Simulation summary

Task: estimate the r2SCAN meta-GGA result for ordered ZnSi0.5Ge0.5PSb (P1) (1/1 superlattice).
Answer: harmonic mean of the directional hole effective masses 0.175 m_e

Task: estimate the r2SCAN meta-GGA result for Sr2BiBr (R-3m).
Answer: volume 38.0 Å³ per atom

Q: What does DFT (PBEsol) give for Zr3Sn (P63/mmc)?
A: The formation energy per atom is -0.43 eV atom⁻¹.

Q: What does PET-OMat-S (machine-learned potential) give for ordered TiIrSi0.5Ge0.5 (P-6m2)?
A: The formation energy per atom is -0.80 eV atom⁻¹.

Q: What does PET-OMat-S (machine-learned potential) give for HfVNi2Ge2 (Pmm2) (1/1 superlattice)?
A: The volume is 14.4 Å³ per atom.

Task: estimate the rSCAN result for ordered LaZr0.5Ti0.5Ge (P-4m2) (remark: doubtful: it includes the strain energy of another functional's geometry).
Answer: formation energy per atom -0.71 eV atom⁻¹

Task: estimate the TM result for FeCoRuGe (F-43m) (1/1 superlattice).
Answer: D(E) averaged from about 0.4 eV below to about 0.4 eV above E_F 0.612 states/eV per atom, degree of spin polarisation around E_F -27.81 % and maximum local spin moment 2.950 μB

Task: estimate the DFT (PBEsol) result for ordered Hf0.5Ti0.5Ir (Pmma) (4/4 superlattice).
Answer: volume 15.8 Å³ per atom

Q: What does SCAN+rVV10 give for ZrNbC (P3m1) (3/3 superlattice)?
A: The D(E) averaged from about 0.4 eV below to about 0.4 eV above E_F is 0.697 states/eV per atom.

Task: estimate the HSE06+D3 result for ordered Zr0.5Ti0.5SeHBr (R3m) (2/2 superlattice).
Answer: mass density 5.287 g/cm^3, mean nearest-neighbour (NN) spacing 2.337 Å, unit cell dimension a 3.478 Å, c-axis lattice parameter 82.53 Å, average distance between Ti and its 3 nearest neighbours 2.008 Å and average distance between Zr and its 3 nearest neighbours 2.010 Å

Q: What does HSE06 hybrid DFT give for SrMgO4 (C2)?
A: The harmonic mean of the directional hole effective masses is 1.848 m_e.

Task: estimate the HSE06 hybrid DFT result for an isolated sheet of GeSb2Se4 (parallel-stacked bilayer with Se directly above non-interfacial Se).
Answer: computed band gap E_g 0.00 eV

Task: estimate the HISS result for LaYCd6 (P4/nmm) (2 + 2 superlattice).
Answer: computed band gap E_g 0.00 eV

Q: What does PET-MAD-S 1.6 (machine-learned potential) give for La2Y2GePTe2 (Cmmm) (1 + 1 superlattice)?
A: The Debye temperature Θ_D from the average sound velocity is 267.2 K.

Q: What does DFT-LDA give for Fe2CoGa4 (I4/mmm) (remark: doubtful: the average over energy may be far from the value at the Fermi level itself, and can even change the other way)?
A: The D(E) averaged from about 0.4 eV below to about 0.4 eV above E_F is 0.646 states/eV per atom.

Task: estimate the DFT (PBEsol) result for CuAgAlFeS4 (I-4) (1/1 superlattice) (remark: not the ground state).
Answer: mass density 4.170 g/cm^3, mean nearest-neighbour (NN) spacing 2.283 Å, unit cell dimension a 5.342 Å, c-axis lattice parameter 10.68 Å, average distance between Cu and its 4 nearest neighbours 2.277 Å and average distance between Ag and its 4 nearest neighbours 2.465 Å

Q: What does HSE06 hybrid DFT give for CaCdSi2O6 (P4/mmm) (1/1 superlattice)?
A: The computed band gap E_g is 4.23 eV.

Task: estimate the r2SCAN meta-GGA result for post-perovskite magnesium metagermanate (Cmcm).
Answer: photon energy at which the absorption coefficient reaches 10 μm⁻¹ 5.212 eV, optical reflectance for 589 nm light 9.949 %, n at 589 nm 1.921, optical constant k at λ = 589 nm 0.000, n at 193 nm 2.192 and optical constant k at λ = 193 nm 0.244
Measurements on MgGeO3 (phase not stated) find a refractive index of 1.741 (at 589 nm, least principal value).

Task: estimate the MACE-MPA-0 (machine-learned potential) result for Ni3Pt (I4/mmm).
Answer: volume 12.2 Å³ per atom

Task: estimate the r2SCAN meta-GGA result for EuAuAs (P63/mmc).
Answer: computed band gap E_g 0.00 eV
Experimentally, it has a band gap of 0 eV (metallic, no gap).

Q: What does PBEsol+DMFT give for Mn2NiPdAl4 (Pmmm) (2/2 superlattice)?
A: The largest persistent d-electron local moment in the paramagnet is 2.211 μB and the largest equal-time local magnetic moment of any d shell is 2.725 μB.

Task: estimate the PET-MAD-S 1.6 (machine-learned potential) result for BaCa2Zn2In2 (R-3m).
Answer: stiffness matrix element C44 17.84 GPa, VRH Poisson's ratio 0.235, isotropic aggregate V_P 3.601 km s⁻¹, S-wave velocity of the polycrystalline material 2.119 km s⁻¹ and Debye temperature Θ_D from the average sound velocity 225.2 K

Task: estimate the PET-OMAD-S (machine-learned potential) result for Hf2C (Fd-3m).
Answer: volume 16.2 Å³ per atom

Q: What does r2SCAN meta-GGA give for chalcopyrite copper aluminum telluride?
A: The harmonic mean of the directional hole effective masses is 0.325 m_e.